Computed values

| Crystal | Method | Volume [Å³ per atom] | measured |
|---|---|---|---|
| wurtzite zinc monoxide | DFT-PBE | 12.2 | volume = 11.90 Å³/atom (293 K, diffraction) |